First-principles data

* potassium tellurite (K2TeO3) (P-3, trigonal), under biaxial strain of -3% in the (0001) plane: GGA-PBEsol unit-cell edge length a 6.095 angstrom, unit-cell parameter c 7.109 angstrom, calculated density 3.685 g/cm3, mean nearest-neighbor separation 2.140 angstrom, distance from oxygen to the closest atom in its first coordination shell 1.872 angstrom, maximum first-shell bond length around oxygen 1.872 angstrom [experiment: unstrained K2TeO3 (P-3): a = 6.279, c = 7.069 Å (diffraction)]
* As2Ga5In2Sb5 (Cm, monoclinic): GGA-PBEsol unit-cell edge length a 18.73 angstrom, b lattice parameter 4.317 angstrom, unit-cell parameter c 10.57 angstrom, calculated density 5.591 g/cm3, mean nearest-neighbor separation 2.584 angstrom, angle β between the conventional lattice vectors a and c 111.7 °